Calculated properties

PBEsol gives La2Zr2O7 [Fd-3m] an E_form of -3.6 eV atom⁻¹. As measured, it has a formation enthalpy of -4102 kJ/mol (powder, 298 K, high-temperature oxide melt drop solution calorimetry). PET-OMat-S (machine-learned potential) predicts that Bi5InZr3 [P6/mmm] (remark: without LO-TO splitting) has a highest phonon wavenumber at q = 0 (without LO–TO splitting) of 207 cm⁻¹. rVV10 gives Hf4S5Se2Te [Cm] a computed electronic band gap of 0.4 eV. PBE0 predicts that O6PbSrTe [P312] (cell parameters taken from SrSnTeO6) has a computed electronic band gap of 4.6 eV. PBEsol gives MnFe14Co [Cmmm] (+0.5% uniaxial strain along [100]) a V/N of 11 Å³ per atom. PBEsol predicts that Co2NiPd3 [C2/m] has a ρ_calc of 10.79 g/cm³, a mean NN distance of 2.586 Å, an a-axis lattice constant of 8.187 Å, a cell parameter along the b axis of 3.737 Å, a unit-cell parameter c of 5.213 Å and an interaxial angle β in the conventional cell of 106.9 degrees. mBEEF predicts that AsKLiTl [R3m] has a V/N of 28 Å³ per atom. LDA predicts that Sr2Rh4CuSb3 [P-4m2] has a computed electronic band gap of 0.0 eV. PBEsol gives Lu2Pt5Si2 [P4/mmm] a ρ_calc of 15.56 g/cm³, a mean NN distance of 2.553 Å, an a-axis lattice constant of 4.074 Å, a unit-cell parameter c of 8.883 Å and a first-shell ⟨d⟩ at the Lu site of 3.020 Å. r2SCAN predicts that Sr4MgZnSb4 [Cm] has a hole effective mass m_h* harmonically averaged over directions of 0.319 m₀. r2SCAN gives BCa2FO3 [R-3c] an E_form of -3.2 eV atom⁻¹. r2SCAN gives Zr2C3 [Cmcm] a N(E) within ~0.2 eV of E_F of 0.154 states/eV per atom. rev-vdW-DF2 gives ZnGa2S4 [P-3m1] (at 4 GPa) a hole effective mass m_h* harmonically averaged over directions of 0.541 m₀. r2SCAN predicts that B2CLa [R-3m] (remark: without LO-TO splitting) has a highest phonon wavenumber at q = 0 (without LO–TO splitting) of 1344 cm⁻¹. PBEsol+D3 predicts that STe6Zn7 [I-4m2] has a hole effective mass m_h* harmonically averaged over directions of 0.210 m₀. PBEsol predicts that B2La2N2NiRh [P-4m2] has a K_0 of 176 GPa. WC gives Na2Se4SiSr [I-42m] an E_form of -1.2 eV atom⁻¹. PBEsol predicts that ScIrCoSn [F-43m] has a V/N of 16 Å³ per atom. WC gives CHf3Ni [Cmcm] (remark: doubtful: it includes the strain energy of another functional's geometry) an E_form of -0.7 eV atom⁻¹. B1WC predicts that Pb2Sn2SeTe3 [C2/m] has a computed minimum vertical band gap of 0.688 eV. MEAM (force field) predicts that R-phase NiTi [P-3] (biaxial ε_∥ = -2%, (0001) plane) has a V/N of 13 Å³ per atom. In experiments on unstrained NiTi (P-3), the volume is 13.66 Å³/atom (diffraction). r2SCAN predicts that Au5CuIn2 [Pmm2] (biaxial ε_∥ = -2%, (010) plane) has a V/N of 18 Å³ per atom. r2SCAN gives Ca4Cu5In2Zn [Amm2] a ρ_calc of 5.485 g/cm³, a mean NN distance of 2.802 Å, an a-axis lattice constant of 8.820 Å, a cell parameter along the b axis of 5.552 Å, a unit-cell parameter c of 9.558 Å and an average nearest-neighbor distance at the 6-coordinate In site of 2.775 Å. r2SCAN predicts that Co3Cu2 [R-3m] has an E_form of 0.0 eV atom⁻¹. r2SCAN gives C5HfTi3W [R3m] a N(E) within ~0.2 eV of E_F of 0.216 states/eV per atom. HSE06 predicts that A15 AuV3 has a ν (Hill average) of 0.283, a polycrystalline longitudinal elastic wave velocity v_l of 5.881 km/s, a polycrystalline shear wave velocity of 3.236 km/s and a Debye temperature from elastic constants of 445.2 K. HSE03 gives C12H32N2O9 [C2] a computed minimum vertical band gap of 6.529 eV. rev-vdW-DF2 predicts that PtS2Se6Sn3 [P2/m] has a V/N of 24 Å³ per atom. rSCAN predicts that ordered Mg0.5Zn0.5O [P3m1] (-1.5% uniaxial deformation along [11-20]) has a conduction-band effective mass of 0.28 m₀. HSE06 predicts that S4Sn3Te4Ti [C2] (biaxial ε_∥ = +1.5%, (100) plane) has a computed electronic band gap of 0.0 eV. optPBE-vdW gives CuNiP2Sr [C2] (remark: doubtful: it includes the strain energy of another functional's geometry) a ΔE relative to the I-4m2 configuration of -6.848 meV per atom. MACE-MPA-0 (machine-learned potential) gives Nb6C [P-31m] an E_form of 0.0 eV atom⁻¹.